{"compound": "Ca₃YLu₂Co₆", "space_group": "Cmmm", "method": "DFT (r2SCAN)", "remark": "without LO-TO splitting", "highest Γ-point phonon frequency [cm-1]": 228}
{"compound": "Ru2GeGa", "space_group": "P4/mmm", "method": "DFT (PBEsol)", "remark": "without LO-TO splitting", "highest Γ-point phonon frequency [cm-1]": 245}
{"compound": "Al₄AsS₃", "space_group": "I4/mmm", "system": "+3.6% uniaxial strain along [001]", "method": "hybrid DFT (HSE06)", "remark": "without LO-TO splitting", "highest Γ-point phonon frequency [cm-1]": 310}
{"compound": "ZnAl2O4 spinel", "space_group": "Fd-3m", "system": "-2.25% uniaxial strain along [110], other dimensions held", "lab value": "unstrained ZnAl2O4 (Fd-3m): highest zone-centre phonon 758 cm⁻¹ (single crystal, Raman)", "method": "PET-OMAD-S (machine-learned potential)", "remark": "without LO-TO splitting", "highest Γ-point phonon frequency [cm-1]": 768}
{"compound": "2H-ZnSe", "system": "at 4 GPa", "lab value": "ZnSe (zinc blende, F-43m) at ambient pressure: highest zone-centre phonon 205 cm⁻¹ (powder, 300 K, Raman scattering)", "method": "PET-OMAD-S (machine-learned potential)", "remark": "without LO-TO splitting", "highest Γ-point phonon frequency [cm-1]": 235}
{"compound": "Y₃RhZn₂", "space_group": "P4/mmm", "method": "PET-OMat-S (machine-learned potential)", "remark": "without LO-TO splitting", "highest Γ-point phonon frequency [cm-1]": 176}
{"compound": "Ti2GaGe3", "space_group": "Amm2", "method": "DFT (PBEsol)", "remark": "without LO-TO splitting", "highest Γ-point phonon frequency [cm-1]": 299}
{"compound": "TiWAl", "space_group": "Fmm2", "method": "MACE-MPA-0 (machine-learned potential)", "remark": "without LO-TO splitting", "highest Γ-point phonon frequency [cm-1]": 297}
{"compound": "CaZn2O3", "space_group": "Immm", "method": "rigid-ion Morse (force field)", "remark": "without LO-TO splitting", "highest Γ-point phonon frequency [cm-1]": 698}
{"compound": "NbCo₅", "space_group": "F4̄3m", "system": "at 6 GPa", "method": "hybrid DFT (HSE06)", "remark": "doubtful: the run may have ended in a false, metastable or unconverged electronic or spin state; without LO-TO splitting", "highest Γ-point phonon frequency [cm-1]": 463}
{"compound": "TiS", "space_group": "P-6m2", "system": "+0.75% shear strain between [1-100] and [0001]", "method": "DFT (r2SCAN)", "remark": "without LO-TO splitting", "highest Γ-point phonon frequency [cm-1]": 378}
{"compound": "Ta₃MoV₂C₆", "space_group": "P4mm", "method": "PET-OMat-S (machine-learned potential)", "remark": "without LO-TO splitting", "highest Γ-point phonon frequency [cm-1]": 706}
{"compound": "YScC", "space_group": "P2/m", "system": "+2.4% uniaxial strain along [010], other dimensions held", "method": "DFT (r2SCAN)", "remark": "without LO-TO splitting", "highest Γ-point phonon frequency [cm-1]": 535}
{"compound": "FeO₄", "space_group": "I4̄2m", "system": "at 6 GPa", "method": "r2SCAN+D3(BJ)", "remark": "without LO-TO splitting", "highest Γ-point phonon frequency [cm-1]": 1011}
{"compound": "Cu₂YGaSe₄", "space_group": "I4̄2m", "system": "on the lattice of Cu2InGaSe4", "method": "DFT (r2SCAN)", "remark": "without LO-TO splitting", "highest Γ-point phonon frequency [cm-1]": 262}
{"compound": "TaCoGe", "space_group": "P4/nmm", "system": "-0.75% uniaxial strain along [001]", "method": "DFT (PBEsol)", "remark": "without LO-TO splitting", "highest Γ-point phonon frequency [cm-1]": 322}